Calculated properties

* Ga7P6Sb (R3m, rhombohedral), on the lattice of In7P6Sb: GGA-PBEsol (remark: without LO-TO splitting) highest-frequency Γ mode without LO–TO splitting 286 cm-1
* yttrium indium nitride Y3InN (Pm-3m, cubic): HSE06 hybrid DFT (remark: without LO-TO splitting) highest-frequency Γ mode without LO–TO splitting 407 cm-1
* B2 TiCo, +1% biaxial strain in the (110) plane: GGA-PBEsol (remark: without LO-TO splitting) highest-frequency Γ mode without LO–TO splitting 235 cm-1
* Te (P3121, trigonal), +4.5% shear strain between [0001] and [1-100]: DFT-LDA (remark: doubtful: it relaxed to a cell whose proportions differ from the given one's by over 8%; without LO-TO splitting) highest-frequency Γ mode without LO–TO splitting 128 cm-1 [lab value: unstrained Te (trigonal, P3121): highest zone-centre phonon = 140 cm⁻¹ (300 K, Raman scattering)]
* BaInGeH (P3m1), on the lattice of SrInGeH: HSE06 hybrid DFT (remark: doubtful: two programs disagree under PBEsol; without LO-TO splitting) highest-frequency Γ mode without LO–TO splitting 1062 cm-1
* cesium potassium copper fluoride Cs2KCuF6 (Fm-3m, cubic): MACE-MPA-0 (machine-learned potential) (remark: without LO-TO splitting) highest-frequency Γ mode without LO–TO splitting 448 cm-1
* lanthanum copper silicide LaCuSi3 (I4mm, tetragonal): r2SCAN meta-GGA (remark: without LO-TO splitting) highest-frequency Γ mode without LO–TO splitting 352 cm-1
* ordered SnS0.8Te0.2 (R-3m, rhombohedral), on the lattice of Pb5S4Te: GGA-PBEsol (remark: without LO-TO splitting) highest-frequency Γ mode without LO–TO splitting 202 cm-1
* iridium tungsten oxide IrWO5 (Amm2, orthorhombic): r2SCAN meta-GGA (remark: without LO-TO splitting) highest-frequency Γ mode without LO–TO splitting 946 cm-1
* In3Ga3SSe5 (Cm, monoclinic): r2SCAN+D3(BJ) (remark: without LO-TO splitting) highest-frequency Γ mode without LO–TO splitting 319 cm-1
* cadmium tin telluride Cd3Sn2Te5 (C2/m, monoclinic): PET-OMAD-S (machine-learned potential) (remark: without LO-TO splitting) highest-frequency Γ mode without LO–TO splitting 123 cm-1
* Ta5NbCN2 (P3m1, trigonal): GGA-PBEsol (remark: without LO-TO splitting) highest-frequency Γ mode without LO–TO splitting 665 cm-1